DFT results

Experimentally, unstrained GeNi (Pnma) has a volume of 13.40 Å³/atom (diffraction). Calculations on orthorhombic GeNi (Pnma) (+2.4% axial strain in the [100] direction) with MACE-MPA-0 (machine-learned potential) yield a cell volume per atom of 14 Å³/atom.
In the lab, unstrained Ge2Ta (P6222) shows a volume of 15.79 Å³/atom (diffraction). Calculations on Ge2Ta (I4/mmm) (+3% axial strain in the [100] direction) with GGA-PBEsol yield a cell volume per atom of 16 Å³/atom.
With GGA-PBE, we obtain for ordered In0.8Ga0.2P0.2Sb0.8 (Cm) (-2% equibiaxial strain in (010)) a cell volume per atom of 32 Å³/atom.
With GGA-PBEsol, we obtain for O6Pb2RuSn (P4/mmm) a cell volume per atom of 13 Å³/atom.
Calculations on ordered Sn0.75Si0.75Ge0.5C (P3m1) with GGA-PBE yield a cell volume per atom of 17 Å³/atom.
With GGA-PBEsol, we obtain for FeMnPdPt (Cmmm) (-2% equibiaxial strain in (001)) a cell volume per atom of 13 Å³/atom.
Calculations on ordered W0.5Mo0.5O3 (Pmma) (Pmma ordering, 33% unlike pairs) with vdW-DF2 yield a cell volume per atom of 15 Å³/atom.
With SevenNet-l3i5 (machine-learned potential), we obtain for Se5Ta2 (Cmmm) a cell volume per atom of 29 Å³/atom.
Calculations on MgO2Sn (P3m1) with GGA-PBEsol yield a cell volume per atom of 15 Å³/atom.
Calculations on FeSi-type RuSi (P213) with MACE-MPA-0 (machine-learned potential) yield a cell volume per atom of 13 Å³/atom.
With r²SCAN, we obtain for ordered SrPd2AsSb0.5P0.5 (P4mm) (+2.4% equibiaxial strain in (100)) a cell volume per atom of 21 Å³/atom.
Experimentally, unstrained O3SiZn (C2/c) has a volume of 11.05 Å³/atom (diffraction). With MACE-MPA-0 (machine-learned potential), we obtain for O3SiZn (Cm) (+2% axial strain in the [001] direction) a cell volume per atom of 11 Å³/atom.
As measured, unstrained O2Si (P6222) has a volume of 13.23 Å³/atom (diffraction). Calculations on high quartz (O2Si) (-1.6% equibiaxial strain in (0001)) with GGA-PBEsol yield a cell volume per atom of 14 Å³/atom.
As measured, PbTe (Fm-3m) has a volume of 33.61 Å³/atom (298 K, diffraction). Calculations on rock salt PbTe (Fm-3m) with GGA-PBE yield a cell volume per atom of 35 Å³/atom.
With PET-OMat-S (machine-learned potential), we obtain for Mg3SSe2 (Cmc21) (+0.5% equibiaxial strain in (010)) a cell volume per atom of 26 Å³/atom.
Calculations on ordered Ta0.375Nb0.625C (P3m1) with PET-OMat-S (machine-learned potential) yield a cell volume per atom of 12 Å³/atom.
With GGA-PBEsol, we obtain for Ga2InN3 (I-4m2) a cell volume per atom of 13 Å³/atom.
With GGA-PBEsol, we obtain for Co3Cu2 (P-3m1) (+3.6% axial strain in the [0001] direction) a cell volume per atom of 11 Å³/atom.
With ADP (force field), we obtain for Nb7Zr (P2/m) (-1.5% equibiaxial strain in (100)) a cell volume per atom of 18 Å³/atom.
With GGA-PBE, we obtain for CuInNiSn (Pmn21) a cell volume per atom of 18 Å³/atom.
With GGA-PBEsol, we obtain for ordered Al0.5Ga0.5BN2 (Amm2) (-1% axial strain in the [001] direction) a cell volume per atom of 8 Å³/atom.
With GGA-PBEsol, we obtain for Cu2ZnSnO4 (P-3m1) a cell volume per atom of 13 Å³/atom.
Calculations on Al3AsNP (P3m1) (+1.2% axial strain in the [0001] direction) with GGA-PBEsol yield a cell volume per atom of 18 Å³/atom.
With CHGNet 0.3.0 (machine-learned potential), we obtain for RuNi3 (Pmmn) a cell volume per atom of 12 Å³/atom.